{"compound": "NiAs-type aluminum arsenide", "system": "biaxial ε∥ = -1%, (0001) plane", "method": "GFN1-xTB (tight binding)", "remark": "doubtful: it relaxed to a cell whose proportions differ from the given one's by over 8%", "volume [Å3/atom]": 16.5, "experiment": "unstrained AlAs (F-43m): volume 22.67 Å³/atom (diffraction)"}
{"compound": "zinc-blende beryllium telluride", "method": "r²SCAN+SOC", "volume [Å3/atom]": 22.6}
{"compound": "CaCu4P2", "space_group": "No. 136", "method": "PET-MAD-S 1.6 (machine-learned potential)", "volume [Å3/atom]": 14.2}
{"compound": "Zr2Nb2Ge3", "space_group": "No. 12", "method": "r²SCAN+rVV10", "volume [Å3/atom]": 18.3}
{"compound": "Mg3Hg3Se4Te2", "space_group": "P3m1", "system": "at 1 GPa", "method": "r2SCAN", "volume [Å3/atom]": 29.4}
{"compound": "Nb2Re2S5Te3", "space_group": "P3m1", "system": "+2% biaxial strain in the (0001) plane", "method": "rev-vdW-DF2", "volume [Å3/atom]": 20.9}
{"compound": "ScAgSe2", "space_group": "No. 164", "method": "r2SCAN", "volume [Å3/atom]": 21.8}
{"compound": "La2NiLiSi4", "space_group": "No. 38", "method": "PET-OMat-S (machine-learned potential)", "volume [Å3/atom]": 18.7}
{"compound": "K3BiAs6Se12", "space_group": "No. 147", "method": "r2SCAN", "volume [Å3/atom]": 30.1}
{"compound": "ZnIn3AsSe4", "space_group": "No. 1", "system": "P1 ordering, 39% unlike pairs", "method": "HSE06", "volume [Å3/atom]": 28.3}
{"compound": "Nb5Te4", "space_group": "No. 87", "system": "+1% uniaxial strain parallel to [001]", "method": "PET-OMat-S (machine-learned potential)", "volume [Å3/atom]": 22.8, "experiment": "unstrained Nb5Te4 (I4/m): volume 21.63 Å³/atom (diffraction)"}
{"compound": "ZrNbCu2Sn4", "space_group": "Cm", "system": "at 8 GPa", "method": "r2SCAN", "volume [Å3/atom]": 18.2}
{"compound": "Bi4SiSe8", "space_group": "No. 216", "method": "SevenNet-0 (machine-learned potential)", "volume [Å3/atom]": 31.5}
{"compound": "ordered Zr0.5Ti0.5PtSi", "space_group": "No. 160", "method": "SevenNet-0+D3(BJ) (machine-learned potential)", "volume [Å3/atom]": 17.7}
{"compound": "Ag9Cu", "space_group": "No. 12", "method": "GFN1-xTB (tight binding)", "volume [Å3/atom]": 18.5}
{"compound": "SrCo2Mn2O8", "space_group": "R-3", "method": "PBE+U", "volume [Å3/atom]": 12.2}